DFT-PBEsol gives 4H-SZn (+1.6% biaxial strain in the (0001) plane, other dimensions held) (remark: without LO-TO splitting) a maximum zone-center phonon frequency (no LO-TO splitting) of 326 cm^-1. When unstrained SZn (F-43m) is measured, the highest zone-centre phonon is 277.5 cm⁻¹ (16 K, Raman scattering).
r2SCAN+rVV10 gives SnHfS2Se2 (space group P2/m) (remark: without LO-TO splitting) a maximum zone-center phonon frequency (no LO-TO splitting) of 313 cm^-1.
EAM (force field) predicts that Fe₂Co₂PtNi₃ intermetallic (space group P4mm, #99) (remark: without LO-TO splitting) has a maximum zone-center phonon frequency (no LO-TO splitting) of 300 cm^-1.
MACE-MPA-0 (machine-learned potential) predicts that cubic Na3SbSe4 (space group I-43m) (+1% biaxial strain in the (001) plane) (remark: without LO-TO splitting) has a maximum zone-center phonon frequency (no LO-TO splitting) of 229 cm^-1.
PET-MAD-S 1.6 (machine-learned potential) predicts that Cs2BiSbTe4 (space group C2/m) (remark: without LO-TO splitting) has a maximum zone-center phonon frequency (no LO-TO splitting) of 129 cm^-1.
Stillinger-Weber (force field) predicts that STeZn₂ (space group P3m1, #156) (-2.25% biaxial strain in the (11-20) plane, other dimensions held) (remark: without LO-TO splitting) has a maximum zone-center phonon frequency (no LO-TO splitting) of 440 cm^-1.
MACE-MPA-0 (machine-learned potential) gives the ruthenium platinum nickel silicide RuPtNi₆Si₈ (space group Pm, #6) (remark: without LO-TO splitting) a maximum zone-center phonon frequency (no LO-TO splitting) of 391 cm^-1.
rigid-ion Morse (force field) predicts that the magnesium zirconium oxide Mg₃Zr₂O₇ (space group I4/mmm, #139) (remark: without LO-TO splitting) has a maximum zone-center phonon frequency (no LO-TO splitting) of 946 cm^-1.
DFT-PBE predicts that rocksalt LaSe (at 3 GPa) (remark: without LO-TO splitting) has a maximum zone-center phonon frequency (no LO-TO splitting) of 190 cm^-1.
DFT-PBE predicts that the scandium bismuth aluminum oxide ScBiAl₂O₆ (space group R3, #146) (+1.6% uniaxial strain along [0001]) (remark: without LO-TO splitting) has a maximum zone-center phonon frequency (no LO-TO splitting) of 685 cm^-1.
rev-vdW-DF2 gives AsCl₆CuK₂ (space group Fm3̄m, #225) (remark: without LO-TO splitting) a maximum zone-center phonon frequency (no LO-TO splitting) of 283 cm^-1.
DFT (LDA) predicts that GeSi₄Sn₃ (space group Cm, #8) (remark: without LO-TO splitting) has a maximum zone-center phonon frequency (no LO-TO splitting) of 419 cm^-1.
DFT-r2SCAN predicts that BaSn₃ intermetallic (space group Pm3̄m, #221) (remark: without LO-TO splitting) has a maximum zone-center phonon frequency (no LO-TO splitting) of 133 cm^-1.
DFT-PBEsol predicts that half-Heusler TiPtGe (space group F-43m) (remark: without LO-TO splitting) has a maximum zone-center phonon frequency (no LO-TO splitting) of 248 cm^-1.
DFT-PBEsol gives the scandium copper aluminum oxide ScCu₃Al₂O₆ (space group C2/m, #12) (remark: without LO-TO splitting) a maximum zone-center phonon frequency (no LO-TO splitting) of 733 cm^-1.
SevenNet-l3i5 (machine-learned potential) predicts that the magnesium zinc tin oxide MgZnSnO₄ (space group Imma, #74) (remark: without LO-TO splitting) has a maximum zone-center phonon frequency (no LO-TO splitting) of 655 cm^-1.
PET-OMat-S (machine-learned potential) predicts that Pb₇S₄Se₃ (space group R3m, #160) (remark: without LO-TO splitting) has a maximum zone-center phonon frequency (no LO-TO splitting) of 217 cm^-1.
DFT (LDA) gives NaCl-type CsF (remark: without LO-TO splitting) a maximum zone-center phonon frequency (no LO-TO splitting) of 139 cm^-1. Experimentally, CsF (Fm-3m) has a highest zone-centre phonon of 127 cm⁻¹ (film, far-infrared transmission).
DFT-PBE gives WNb2 (space group P-3m1) (+0.5% biaxial strain in the (0001) plane) (remark: without LO-TO splitting) a maximum zone-center phonon frequency (no LO-TO splitting) of 213 cm^-1.
PET-OMat-S (machine-learned potential) gives the titanium vanadium niobium oxide TiV₂NbO₈ (space group Cmm2, #35) (remark: without LO-TO splitting) a maximum zone-center phonon frequency (no LO-TO splitting) of 842 cm^-1.
rev-vdW-DF2 predicts that the tungsten molybdenum telluride WMoTe₄ (space group P6̄m2, #187) (remark: without LO-TO splitting) has a maximum zone-center phonon frequency (no LO-TO splitting) of 283 cm^-1.
MACE-MPA-0 (machine-learned potential) gives InGaAl2O6 (space group Cm) (remark: without LO-TO splitting) a maximum zone-center phonon frequency (no LO-TO splitting) of 770 cm^-1.
MACE-MPA-0 (machine-learned potential) gives the scandium indium nitride Sc₅InN₆ (space group P2/m, #10) (remark: without LO-TO splitting) a maximum zone-center phonon frequency (no LO-TO splitting) of 626 cm^-1.
DFT-r2SCAN gives trigonal F₆GeK₂ (remark: without LO-TO splitting) a maximum zone-center phonon frequency (no LO-TO splitting) of 611 cm^-1. As measured, it has a highest zone-centre phonon of 630 cm⁻¹ (powder, Raman).
DFT-PBEsol predicts that Li₂AgCd intermetallic (space group F4̄3m, #216) (remark: without LO-TO splitting) has a maximum zone-center phonon frequency (no LO-TO splitting) of 357 cm^-1.
DFT-PBE gives L21 Cu₂InLu (at 5 GPa) (remark: without LO-TO splitting) a maximum zone-center phonon frequency (no LO-TO splitting) of 169 cm^-1.
MACE-MPA-0 (machine-learned potential) predicts that Ru₆PtNi intermetallic (space group P6̄m2, #187) (remark: without LO-TO splitting) has a maximum zone-center phonon frequency (no LO-TO splitting) of 228 cm^-1.
PET-OMat-S (machine-learned potential) gives the lead zinc sulfide PbZnS₂ (space group P3m1, #156) (remark: without LO-TO splitting) a maximum zone-center phonon frequency (no LO-TO splitting) of 293 cm^-1.
vdW-DF predicts that NaReO4 (space group I41/amd) (remark: without LO-TO splitting) has a maximum zone-center phonon frequency (no LO-TO splitting) of 961 cm^-1.
DFT-r2SCAN predicts that B1 ScSe (remark: without LO-TO splitting) has a maximum zone-center phonon frequency (no LO-TO splitting) of 238 cm^-1.
PET-OMat-S (machine-learned potential) predicts that Cs₂I₆Sn double perovskite (+2% uniaxial strain along [111], other dimensions held) (remark: without LO-TO splitting) has a maximum zone-center phonon frequency (no LO-TO splitting) of 149 cm^-1.
PET-MAD-S 1.6 (machine-learned potential) predicts that Ag2In2SeS3 (space group C2) (remark: without LO-TO splitting) has a maximum zone-center phonon frequency (no LO-TO splitting) of 308 cm^-1.